We ran LDA on monoclinic In₂GaSb₂As [Cm] (remark: doubtful: it includes the strain energy of another functional's geometry) and found that its ΔHf is -0.1 eV atom⁻¹.
When SiC (β, cubic, F-43m) is measured, the formation enthalpy is -65.3 kJ/mol, or -0.338 eV/atom (298 K). We ran PBE on 2H-SiC [P6₃mc] (hexagonal wurtzite as starting point) (remark: doubtful: it includes the strain energy of another functional's geometry) and found that its ΔHf is -0.2 eV atom⁻¹.
We ran MACE-MPA-0 (machine-learned potential) on cubic GeSb [Fm3̄m] and found that its ΔHf is 0.1 eV atom⁻¹.
When monoclinic Li₃V₄FeO₁₂ [C2] is calculated with PBE+U, the ΔHf is -2.3 eV atom⁻¹.
We ran PET-MAD-S 1.6 (machine-learned potential) on rhombohedral Ag₄AsH [R3̄m] and found that its ΔHf is 0.3 eV atom⁻¹.
When monoclinic SnZnSeTe [Pm] is calculated with revPBE (remark: doubtful: it includes the strain energy of another functional's geometry), the ΔHf is -0.3 eV atom⁻¹.
Experimentally, HfTiO4 (orthorhombic alpha-PbO2 type, disordered, Pbcn) has a formation enthalpy of -2034 kJ/mol, or -3.513 eV/atom (powder, 298 K, oxide-melt solution calorimetry with tabulated oxide enthalpies). We ran r2SCAN on monoclinic HfTiO₄ [P2₁] (remark: doubtful: it includes the strain energy of another functional's geometry) and found that its ΔHf is -3.6 eV atom⁻¹.
We ran PBEsol+D3(BJ) on GeC [P63/mmc] (started as NiAs type) and found that its ΔHf is 1.2 eV atom⁻¹.
We ran PBE on VMo2NiSi2 [Pmma] and found that its ΔHf is -0.4 eV atom⁻¹.
When rhombohedral YLuScAlO₆ [R3] is calculated with WC (remark: doubtful: it includes the strain energy of another functional's geometry), the ΔHf is -3.5 eV atom⁻¹.
When orthorhombic La₂YTaO₇ [Cmmm] is calculated with RPBE (remark: doubtful: it includes the strain energy of another functional's geometry), the ΔHf is -3.2 eV atom⁻¹.
We ran PET-OMat-S (machine-learned potential) on tetragonal Mg₂PbBiBr₃ [P4/mmm] and found that its ΔHf is -0.8 eV atom⁻¹.
We ran PBE+U on monoclinic Eu₂Cu₉Mn₃P₇ [Pm] and found that its ΔHf is -0.4 eV atom⁻¹.
When monoclinic Ti₆CN₅ [C2/m] is calculated with MACE-MPA-0 (machine-learned potential), the ΔHf is -1.7 eV atom⁻¹.
We ran PBE on orthorhombic Zr₃Co₂Ge₃ [Cmcm] and found that its ΔHf is -0.7 eV atom⁻¹.
When tetragonal Nb₄Ni₃P₈ [P4̄m2] is calculated with PBEsol (remark: doubtful: it includes the strain energy of another functional's geometry), the ΔHf is -0.7 eV atom⁻¹.
We ran PBEsol on tetragonal Cs₂ClBr [P4/mmm] and found that its ΔHf is -1.9 eV atom⁻¹.
When monoclinic Pt₃NiGeSi₃ [Pm] is calculated with PBEsol, the ΔHf is -0.6 eV atom⁻¹.
We ran PBEsol on Ni4N [Pm-3m] (remark: doubtful: it includes the strain energy of another functional's geometry) and found that its ΔHf is 0.1 eV atom⁻¹.
We ran PBEsol on trigonal GaAlNP [P3m1] and found that its ΔHf is -0.4 eV atom⁻¹.
When hexagonal NbCu₂ [P6₄22] is calculated with PET-MAD-S 1.6 (machine-learned potential), the ΔHf is 0.2 eV atom⁻¹.
When BaCaRuO4 [I4mm] is calculated with vdW-DF-cx (remark: doubtful: it includes the strain energy of another functional's geometry), the ΔHf is -2.2 eV atom⁻¹.
When tetragonal Zn₃SiO₅ [P4/nmm] is calculated with MACE-MPA-0 (machine-learned potential), the ΔHf is -1.9 eV atom⁻¹.
When triclinic NiV₂O₆ [P1̄] is calculated with PBEsol, the ΔHf is -2.0 eV atom⁻¹.
We ran PET-OMat-S (machine-learned potential) on hexagonal Ru₃Al₂ [P6̄m2] and found that its ΔHf is -0.1 eV atom⁻¹.
When trigonal ReMoSSe₃ [P3m1] is calculated with PBEsol (remark: doubtful: it includes the strain energy of another functional's geometry), the ΔHf is -0.4 eV atom⁻¹.
When trigonal Fe₃Co₂Pt [P3̄m1] is calculated with PBE (remark: doubtful: it includes the strain energy of another functional's geometry), the ΔHf is -0.1 eV atom⁻¹.
When monoclinic GeSiO₄ [P2] is calculated with MACE-MPA-0+D3(BJ) (machine-learned potential), the ΔHf is -2.4 eV atom⁻¹.
We ran TPSS on orthorhombic Hg₅S₂Se₂Te [C222] (remark: doubtful: it includes the strain energy of another functional's geometry) and found that its ΔHf is -0.1 eV atom⁻¹.
When Mg4ZnO5 [R-3m] is calculated with SevenNet-l3i5+D3(BJ) (machine-learned potential), the ΔHf is -2.5 eV atom⁻¹.
In the lab, GeO2 (quartz type, P3121) shows a formation enthalpy of -131.7 kcal/mol. When ideal beta-cristobalite GeO2 [Fd-3m] is calculated with SevenNet-l3i5 (machine-learned potential), the ΔHf is -1.5 eV atom⁻¹.
When RbZn2BO3Cl2 [R32] is calculated with PBEsol+D3 (remark: doubtful: it includes the strain energy of another functional's geometry), the ΔHf is -1.9 eV atom⁻¹.